First-principles data

DFT (PBE) predicts that a sheet of MoReS4 (+0.75% biaxial strain in its plane) has a density of states within about 0.2 eV of the Fermi level of 0.583 states/eV per atom, an energy relative to the unstrained cell of 0.970 meV/atom and a mean in-plane stress, positive in tension of 0.581 N/m. DFT (PBEsol) gives trigonal ScInAlN₃ in P3m1 a mean electron effective mass of 0.52 m_e. MACE-MPA-0 (machine-learned potential) predicts that tetragonal Ag₂MnSnS₄ in I-42m (+2% (001) biaxial strain) has a volume of 24.1 Å³/atom. r²SCAN+rVV10 gives rhombohedral La₂PbZrO₆ in R-3 a mean electron effective mass of 1.67 m_e. DFT-LDA gives hexagonal CSi₅ in P-6m2 (-0.5% (0001) biaxial strain) a density of states within about 0.4 eV of the Fermi level of 0.136 states/eV per atom. DFT (r2SCAN) gives trigonal HfSi₅C₆ in P3m1 a hole mass (harmonic mean over directions) of 0.776 m_e. DFT (PBE) gives hexagonal Ni₂In (remark: doubtful: the average over energy may be far from the value at the Fermi level itself, and can even change the other way) a density of states within about 0.2 eV of the Fermi level of 0.615 states/eV per atom. Experiment gives NaF2H (R-3m) a formation enthalpy of -920.5 kJ/mol (298.15 K, evaluated thermochemical table). DFT (PBE) predicts that NaF2H in R-3m has a formation energy of -2.25 eV/atom. PET-MAD-S 1.6 (machine-learned potential) predicts that Sr3CdF8 in Pm-3m has a longitudinal speed of sound in a polycrystal of 5.089 km/s, a transverse speed of sound in a polycrystal of 2.580 km/s and an elastic Debye temperature of 346.3 K. DFT-LDA predicts that LiBSe2 in P3m1 (remark: without LO-TO splitting) has a highest zone-center phonon frequency of 791 cm-1. Experiment gives unstrained CrVO4 (Cmcm) an ordered moment of 2.1 μB (powder, for Cr, 4.2 K, low-resolution neutron diffraction). PBEsol+U predicts that tetragonal CrVO₄ in P-42₁m (-1.2% (100) biaxial strain) has a largest spin moment on one atom of 2.773 μB. Measurements on unstrained BaSnO3 (Pm-3m) find a volume of 13.87 Å³/atom (diffraction). DFT (PBEsol) predicts that cubic BaSnO₃ in Pm-3m (uniaxial [110] strain of +0.75%) has a volume of 14.1 Å³/atom. Measurements on MnNi2Sn (Fm-3m) find a formation enthalpy of -119 kJ/mol (give or take 0.03, by high-temperature direct reaction calorimetry). DFT (PBE) gives Heusler MnNi₂Sn a formation energy of -0.18 eV/atom. GFN1-xTB (tight binding) gives w-BN in P6₃mc (-0.8% (11-20) biaxial strain) a mean electron effective mass of 0.98 m_e. DFT (PBE) gives Ge7C in P-43m (+1.5% biaxial strain in the (001) plane) a density of states within about 0.2 eV of the Fermi level of 0.105 states/eV per atom. PET-MAD-S 1.6 (machine-learned potential) gives TaNb3C4 in Pmm2 (remark: without LO-TO splitting) a highest zone-center phonon frequency of 641 cm-1. SevenNet-l3i5 (machine-learned potential) predicts that orthorhombic WPtSi in Amm2 (remark: doubtful: it relaxed to a cell whose proportions differ from the given one's by over 8%) has a volume of 15.1 Å³/atom. DFT (PBE) predicts that trigonal PtNi₂Si₆ in P-3m1 (in the unit cell of CoNi₂Si₆) has a mean distance to the nearest neighbour of 2.287 Å and a mean distance from the Pt site to its 8 nearest neighbours of 2.421 Å. TPSS predicts that NbB2 in P6/mmm (on the lattice of ZrB2) has a density of states within about 0.2 eV of the Fermi level of 0.424 states/eV per atom and a mean Fermi velocity of 7.180 10⁵ m/s. SevenNet-l3i5 (machine-learned potential) predicts that orthorhombic TiPdSi₂ in Pmc2₁ (uniaxial [001] strain of -2.4%) (remark: doubtful: it relaxed to a cell whose proportions differ from the given one's by over 8%) has a volume of 14.9 Å³/atom. SCAN gives monoclinic MnBr₂ in C2/m a net magnetic moment of 0.00 μB/atom. PBE+D3(BJ) predicts that WAsBr in P-6m2 has a density of states within about 0.2 eV of the Fermi level of 0.738 states/eV per atom. DFT (PBEsol) predicts that monoclinic Cs₂CdZnO₃ in Pc (+3% (100) biaxial strain) (remark: doubtful) has a hole mass (harmonic mean over directions) of 1.807 m_e. DFT (PBE) gives rhombohedral MoF₃ in R-3c a net magnetic moment of 0.00 μB/atom.